Simulation summary

B5N2SbPAs (Cm) by HISS -> DOS within ~0.4 eV of E_F 0.021 states/eV per atom
NbTa2W3 (Cmm2) by DFT (LDA) -> formation energy per atom -0.04 eV/atom
Co4Mg3Si4 (I-43m) by MS-B86bl -> formation energy per atom -0.30 eV/atom
ordered NiTe0.25S0.75 (Pm), +0.75% uniaxial strain along [100] by r²SCAN+rVV10 -> wavenumber of the lowest-lying optical phonon at the Brillouin zone centre (negative if imaginary) 73.73 1/cm
Cd2PbS3 (Imm2), +4.5% uniaxial strain along [001], other dimensions held by HISS -> calculated VBM–CBM gap 2.74 eV
Al6As4GaSb3 (C2/m) by SOGGA -> DOS within ~0.4 eV of E_F 0.353 states/eV per atom
8H-CSi, +1% biaxial strain in the (0001) plane by GLLB-SC -> calculated VBM–CBM gap 3.00 eV; vs lab value: unstrained CSi (8H, P63mc): band gap 2.86 eV (indirect, exciton gap)
BeCaHSb (P3m1) by WC (remark: doubtful: it includes the strain energy of another functional's geometry) -> formation energy per atom -0.60 eV/atom
Br6CsGeSc (P312), at 4 GPa by hybrid DFT (HSE06) -> calculated VBM–CBM gap 3.22 eV
fcc Au, +0.75% uniaxial strain along [111] by r²SCAN+D4 -> basal-plane resistivity scaling figure of merit (ρ_0λ) 8.402 10⁻¹⁶ Ω m², ρ_0 × λ (∥ c) 8.478 10⁻¹⁶ Ω m²
CuAu-type NiPt by DFT (r2SCAN) -> V/N 13.1 A^3/atom
Ge4O9Sn (C2) by DFT (r2SCAN) -> orientationally averaged electronic relative permittivity ε_r,∞ 3.731, long-wavelength index of refraction (isotropic average) 1.932
Ru10TaTi (Imm2) by SevenNet-l3i5 (machine-learned potential) -> bulk modulus B_0 286 GPa
AsBrCl2 (P1), at 2 GPa by HSE06+D3 -> unit cell dimension a 4.075 angstrom, lattice constant b 5.369 angstrom, unit cell dimension c 6.101 angstrom, D_calc 3.324 g/cm³, average nearest-neighbour interatomic distance 2.226 angstrom, minimum first-shell coordination distance d_min of As 2.186 angstrom
HfSiO4 (I41/amd), at 10 GPa by DFT (r2SCAN) -> wavenumber of the lowest-lying optical phonon at the Brillouin zone centre (negative if imaginary) 108.9 1/cm, mean phonon thermal conductivity κ_ph at a temperature of 300 K 25.08 W m⁻¹ K⁻¹, κ_L perpendicular to c at 300 K 25.29 W m⁻¹ K⁻¹, c-axis phonon thermal conductivity κ_ph at T = 300 K 24.66 W m⁻¹ K⁻¹, Tr(κ_L)/3 at 300 K with zero isotopic mass variance 25.26 W m⁻¹ K⁻¹; vs lab value: HfSiO4 (I41/amd) at ambient pressure: thermal conductivity 11 W/(m K) (polycrystal, 295 K), thermal conductivity 13.3 W/(m K) (polycrystal, 97.6% dense, 303 K, laser flash and hot disk)
MnPSe (Pmn2_1) by optB86b-vdW (remark: doubtful: it includes the strain energy of another functional's geometry) -> formation energy per atom -0.44 eV/atom
PtRuScZr (F-43m), +1% biaxial strain in the (001) plane by DFT (PBEsol) -> wavenumber of the lowest-lying optical phonon at the Brillouin zone centre (negative if imaginary) 112.4 1/cm
HfPtSi (F-43m), at 7.5 GPa by SCAN+rVV10 -> V/N 17.4 A^3/atom; vs lab value: HfPtSi (Pnma) at ambient pressure: volume 15.91 Å³/atom (diffraction)
Ba3Ga2O6 (I4/mmm), on the lattice of Sr3Ga2O6 by SevenNet-0 (machine-learned potential) (remark: without LO-TO splitting) -> highest-frequency Γ mode without LO–TO splitting 643 1/cm
VAu4 (I4/mmm), +3% biaxial strain in the (001) plane by rSCAN -> calculated VBM–CBM gap 0.00 eV
La2NiZn (Amm2), at 3 GPa by OFR2 -> V/N 23.1 A^3/atom
HgPbS (P3m1), on the lattice of HgSnS by DFT (r2SCAN) (remark: doubtful: the gap is so narrow that the bands may be crossed or inverted) -> calculated lowest direct band-gap energy E_dir 1.225 eV
CCoPtY2 (P4/mmm) by DFT (PBEsol) -> stiffness matrix element C33 393.1 GPa, stiffness matrix element C44 37.96 GPa, orientationally averaged unscreened plasma frequency 5.016 eV, free-carrier plasma energy in the ab plane 3.959 eV, Drude plasma energy ħω_p along the c axis 6.643 eV, ⟨ρλ⟩ (orientational average) 11.84 10⁻¹⁶ Ω m²
BrCa4ClH6 (C2/m) by r²SCAN+D3(BJ) -> formation energy per atom -1.21 eV/atom